Calculated properties

| Formula | Symmetry | System | Theory | Atomic volume [Å3/atom] | measured |
|---|---|---|---|---|---|
| PbTiBr$_6$ | R3 | - | PET-OMat-S+D3(BJ) (machine-learned potential) | 32.0 | - |
| Sc2In2GaN5 | R3m | +1% biaxial strain in the (0001) plane | MACE-MPA-0 (machine-learned potential) | 11.9 | - |
| zinc-blende titanium carbide | - | - | GGA-PBE | 13.2 | TiC (Fm-3m): volume = 10.13 Å³/atom (diffraction) |
| delta-TiH2 | Fm-3m | - | SevenNet-0 (machine-learned potential) | 7.2 | volume = 7.42 Å³/atom (diffraction) |
| Zr$_2$IrRuNi$_2$Si$_4$ | C222 | - | GGA-PBE | 14.7 | - |
| LiNbNCl | P-6m2 | +2.4% biaxial strain in the (0001) plane | r²SCAN+D3(BJ) | 13.5 | - |
| CoAg3Cu2Sn6 | P-3m1 | - | r²SCAN | 20.4 | - |
| SiGa | F$\bar{4}$3m | - | GGA-PBE | 23.2 | - |
| TiSi$_2$O$_6$ | C2 | at a pressure of 5 GPa | rigid-ion Morse (force field) | 12.6 | - |
| α-KHF2 | I4/mcm | -0.75% uniaxial strain along [100] | MACE-MPA-0 (machine-learned potential) | 14.4 | unstrained KHF2 (I4/mcm): volume = 13.68 Å³/atom (diffraction) |
| CsCl-type LiAu | Pm-3m | - | r²SCAN | 15.0 | - |
| B3AlP4 | Cm | - | GFN1-xTB (tight binding) | 14.3 | - |
| W$_2$AlN$_3$ | Immm | at a pressure of 16 GPa | PET-MAD-S 1.6 (machine-learned potential) | 9.0 | - |
| Fe$_6$SnGe$_2$Si$_3$ | P3m1 | +2.4% [0001] uniaxial strain | GGA-PBEsol | 13.7 | - |
| NaLaTiTaO6 | F-43m | - | CHGNet 0.3.0 (machine-learned potential) | 12.5 | - |
| TiSiC$_2$ | P6$_3$mc | - | PET-OMAD-S (machine-learned potential) | 11.6 | - |
| AgAlB4C4 | P2/m | -1% uniaxial strain along [001] | PET-OMAD-S (machine-learned potential) | 9.4 | - |
| hexagonal Mg$_2$Ni | P6$_2$22 | - | GGA-PBEsol | 16.6 | volume = 17.25 Å³/atom (diffraction) |
| rock-salt SrO | Fm-3m | - | revPBE+D3(BJ) | 17.1 | volume = 17.19 Å³/atom (298 K, diffraction) |
| hcp zinc | P6$_3$/mmc | +2% [0001] uniaxial strain | GGA-PBE | 15.6 | unstrained Zn (P63/mmc): volume = 15.21 Å³/atom (diffraction) |
| Heusler MnNi$_2$Ge | - | - | PET-OMat-S (machine-learned potential) | 12.1 | - |
| rock-salt TiN | Fm-3m | - | GGA-PBEsol | 9.3 | volume = 9.49 Å³/atom (diffraction) |
| AgZn$_2$InSe$_4$ | Pm | (001) plane strained biaxially by -3.6% | LDA | 23.3 | - |
| Sr$_2$Ni$_2$O$_5$ | Pbam | - | PBE+U | 12.9 | - |